Computed values

antiperovskite tetracobalt nitride, +2% uniaxial strain along [111]; PET-OMat-S (machine-learned potential) (remark: without LO-TO splitting); ω_max(Γ): 623 cm-1
monoclinic Hf₂S₂Se₄Zr (space group C2/m, monoclinic), -1% biaxial strain in the (001) plane; PET-OMat-S+D3(BJ) (machine-learned potential) (remark: without LO-TO splitting); ω_max(Γ): 311 cm-1
orthorhombic AgK₂Sb (space group Cmcm, orthorhombic), -2.25% uniaxial strain along [100]; GGA-PBEsol (remark: without LO-TO splitting); ω_max(Γ): 197 cm-1
monoclinic PdS₃Si (space group C2/m, monoclinic); rVV10 (remark: without LO-TO splitting); ω_max(Γ): 534 cm-1
monoclinic Se₂Te (space group C2, monoclinic); DFT-LDA (remark: doubtful: it relaxed to a cell whose proportions differ from the given one's by over 8%; without LO-TO splitting); ω_max(Γ): 169 cm-1
monoclinic Cu₂O₂Pb (space group C2/c, monoclinic); r²SCAN (remark: without LO-TO splitting); ω_max(Γ): 610 cm-1
orthorhombic Ag₂CdGeSe₂Te₂ (space group Fmm2, orthorhombic); r²SCAN (remark: without LO-TO splitting); ω_max(Γ): 242 cm-1
A15 IrNb₃, +1% biaxial strain in the (001) plane; MACE-MPA-0 (machine-learned potential) (remark: without LO-TO splitting); ω_max(Γ): 232 cm-1
orthorhombic Al₃Ni₅ (space group Cmmm, orthorhombic); GGA-PBEsol (remark: without LO-TO splitting); ω_max(Γ): 404 cm-1
B20 AlPt, +1.2% uniaxial strain along [111]; r²SCAN (remark: without LO-TO splitting); ω_max(Γ): 340 cm-1
moganite (silicon dioxide) (space group C2/c, monoclinic), +3% biaxial strain in the (100) plane, other dimensions held; GGA-PBEsol (remark: without LO-TO splitting); ω_max(Γ): 1178 cm-1 [experiment: unstrained SiO2 (P42/mnm): highest zone-centre phonon = 966.2 cm⁻¹ (Raman)]
monoclinic Mo₃S₅Te (space group Cm, monoclinic); GFN1-xTB (tight binding) (remark: doubtful: it relaxed to a cell whose proportions differ from the given one's by over 8%; without LO-TO splitting); ω_max(Γ): 390 cm-1